First-principles data

* chalcopyrite MgSiAs2 (space group I-42d): DFT-PBEsol density 3.591 g/cc, nearest-neighbor distance averaged over all atoms 2.425 angstrom, unit-cell parameter a 5.936 angstrom, lattice constant c 10.62 angstrom, average distance from Mg to its 4 nearest neighbors 2.618 angstrom; vs measured: a = 5.908, c = 10.6 Å
* (001) rutile-type calcium bromide surface, 11.0 Å film: DFT-PBEsol E_surf 0.42 J m-2
* Ga3Al2As4Sb (space group Imm2): PET-OMAD-S (machine-learned potential) (remark: without LO-TO splitting) highest-frequency Γ mode without LO–TO splitting 367 cm⁻¹
* 2H-MoTe2 (space group P63/mmc), sheet, 1 layer: rev-vdW-DF2 valence band maximum below the vacuum level 5.11 eV; vs measured: MoTe2 (P63/mmc): ionisation energy = 4.9 eV ((0001) face, photoemission)
* TeSe5 (space group P1), selenium-site antimony (site 3 of 5), 1 in 25: DFT-PBEsol ΔE_sub -0.08 eV
* alpha-sodium aluminate, neutral aluminum monovacancy, under +1.2% of biaxial strain in the (0001) plane (on the ordered crystal's own axes), 28-atom cell: PBE+D3(BJ) cell spin magnetic moment 3 μ_B, largest atomic spin magnetic moment 0.451 μ_B
* (110) BaSrO2 surface (space group P4/mmm), 8.0 Å film: PBE0@PBE valence band maximum below the vacuum level 4.58 eV
* MoB (space group I41/amd), (110) surface, 6.6 Å film: DFT-PBEsol nearest-neighbor distance averaged over all atoms 1.997 angstrom, film thickness measured between the outermost atomic centers 5.347 angstrom, shortest interatomic contact 1.761 angstrom
* NiAgAl2 (space group C2/m): PET-OMat-S (machine-learned potential) K0 107 GPa
* (10-10) 4H-silicon carbide surface, 10.7 Å film, hydrogen-capped: revPBE+D3(BJ) valence band maximum below the vacuum level 4.91 eV
* niningerite (magnesium sulfide), (001) slab, 15.7 Å film: DFT-PBEsol valence band maximum below the vacuum level 5.53 eV
* Zr2AlN (space group P63/mmc), (10-10) surface, 8.4 Å film: DFT-PBEsol near-Fermi-level density of states (DOS, window half-width ≈ 0.2 eV) 0.706 states/eV per atom
* Pt2Ni3, (100)-oriented film, about 8 Å thick ({211} on the underlying cubic axes): DFT (LDA) theoretical band-gap energy 0.00 eV
* Ga2S3 (gallium(III) sulfide) (space group R-3), (11-20) slab, 9.3 Å film: PET-OMat-S (machine-learned potential) (remark: doubtful: the cells may differ in a second way, such as a distortion that only some of them made, so their differences needn't come from the stated change) E_surf -0.08 J m-2
* CuIrAl (space group Pmmm), neutral iridium monovacancy, 24-atom cell: DFT-PBEsol near-Fermi-level density of states (DOS, window half-width ≈ 0.4 eV) 0.379 states/eV per atom
* (110) bcc indium surface, 10.8 Å film: DFT-PBE electron work function 3.74 eV; vs measured: In (phase not stated): work function = 4.12 eV (polycrystal or average over low-index faces)